crystal; symmetry; method; remark; result; experiment
Mg2TiH6; I4/mmm, no. 139; r²SCAN; -; calculated E_gap 0.00 eV; -
AuPb2; I4/mcm, no. 140; r²SCAN; -; cell volume per atom 26.2 Å3/atom; volume = 25.13 Å³/atom (diffraction)
CsCd4Sb3; Cmcm, no. 63; r2SCAN+rVV10; -; bulk modulus B 38 GPa; -
NdTaO4; Cmcm; GGA-PBE; -; "density 7.42 g cm⁻³; decomposition energy ΔEd (compound minus competing phases) 62 meV atom⁻¹"; -
CsLiZnTe2; I-4m2, no. 119; HSEsol; -; E_f -1.02 eV per atom; -
Mn5Ge3B; P63/mcm, no. 193; r²SCAN; -; net magnetization 1.47 μ_B/atom; -
Zr3O5Se; Pmmn, no. 59; r2SCAN+rVV10; -; E_f -3.40 eV per atom; -
BeSbF5; Pnma, no. 62; r2SCAN+rVV10; -; calculated Eg^dir 5.68 eV; -
Tb(OH)3; P2/m, no. 10; HSE; 4f levels left out; calculated Eg^dir 4.66 eV; -
NaIn2PS2; I-4m2; r²SCAN; -; E_f -0.82 eV per atom; -
YMnAl; P4122, no. 91; r²SCAN; -; E_f -0.38 eV per atom; -
Sr2Pt; Pca21, no. 29; GGA-PBE; -; cell volume per atom 34.7 Å3/atom; -
ordered Hf0.5Zr0.5O2; Cmmm, no. 65; r²SCAN; -; net magnetization 0.00 μ_B/atom; -
Cd3AsI3; Cmc21; GGA-PBE; -; "density 4.72 g cm⁻³; decomposition energy ΔEd (compound minus competing phases) 5 meV atom⁻¹; E_coh per atom 1.76 eV per atom"; -
demicheleite-(Cl) (BiSCl); -; HSEsol; -; cell volume per atom 25.8 Å3/atom; volume = 25.79 Å³/atom (diffraction)
K3SbO4; P2/c, no. 13; HSE; -; E_f -1.52 eV per atom; -